In₂O₄Sr₃Te₂ in R3̄m | rVV10 | mean atomic volume 20.9 A^3/atom
BaLi2GeS4 in I-42m | PBEsol | mean atomic volume 21.8 A^3/atom
Ge₂PbSi in Amm2 | PET-OMat-S (machine-learned potential) | mean atomic volume 27.2 A^3/atom
CuPd₅ in R32 | PBEsol | mean atomic volume 14.1 A^3/atom
BaNiO₅PdY in P4mm, at a pressure of 2.5 GPa | r2SCAN | mean atomic volume 12.6 A^3/atom
Hg₃PbS₃Te in R3m | PBEsol | mean atomic volume 29.2 A^3/atom
Ni2In-type Mn2Sn in P63/mmc, spins ferromagnetic | r2SCAN | mean atomic volume 16.7 A^3/atom [experimental value: Mn2Sn (P63/mmc): volume = 15.48 Å³/atom (diffraction)]
Al₂Bi₃Lu₃N in Fmm2 | HSE06 | mean atomic volume 26.3 A^3/atom
Ag₂AuCu₅ in Cmmm | EAM (force field) (remark: doubtful: it relaxed to a cell whose proportions differ from the given one's by over 8%) | mean atomic volume 14.1 A^3/atom
C₂Cl₂FNS in P2₁2₁2₁, under biaxial strain of +2.4% in the (001) plane | HSE06+D3 | mean atomic volume 21.5 A^3/atom [experimental value: unstrained C2Cl2FNS (P212121): volume = 20.56 Å³/atom (193 K, diffraction)]
C₃In₂Zr₅ in R3̄m | PET-OMAD-S (machine-learned potential) | mean atomic volume 16.9 A^3/atom
Ba₄Ge in I4/m | r2SCAN | mean atomic volume 51.4 A^3/atom
Ni4InSn2Sb in I4/mmm | GAM | mean atomic volume 18.5 A^3/atom
cadmium metasilicate in Pmma | rev-vdW-DF2 | mean atomic volume 12.9 A^3/atom [experimental value: CdSiO3 (P21/c): volume = 12.62 Å³/atom (293 K, diffraction)]
elpasolite Br₆Cs₂NaY in Fm3̄m, under biaxial strain of -0.8% in the (001) plane | BLYP | mean atomic volume 38.3 A^3/atom [experimental value: unstrained Br6Cs2NaY (Fm-3m): volume = 36.12 Å³/atom (diffraction)]
Cu₅Pt₂Rh in P3m1 | MACE-MPA-0 (machine-learned potential) | mean atomic volume 13.5 A^3/atom